[mBJ] lithium tantalum niobium oxide (Li₂TaNbO₆) (R3̄), +2% (0001) biaxial strain, out-of-plane dimension fixed: CBM effective mass = 0.78 m₀
[DFT-PBE] YFeS3 (Pm-3m) (remark: doubtful): maximum site-projected spin moment = 2.343 μ_B
[DFT (LDA)] scandium aluminum antimonide (ScAl₂Sb₃) (P6̄m2): average DOS within approximately ±0.2 eV of the Fermi level = 0.472 states/eV per atom
[HSE06@PBE] defect chalcopyrite CdAl₂S₄ (I4̄), (110)-plane biaxial strain: -1%: calculated direct gap Eg,dir = 3.996 eV [measured: unstrained CdAl2S4 (I-4): band gap = 3.82 eV (single crystal, 295 K, transmittance and reflectance)]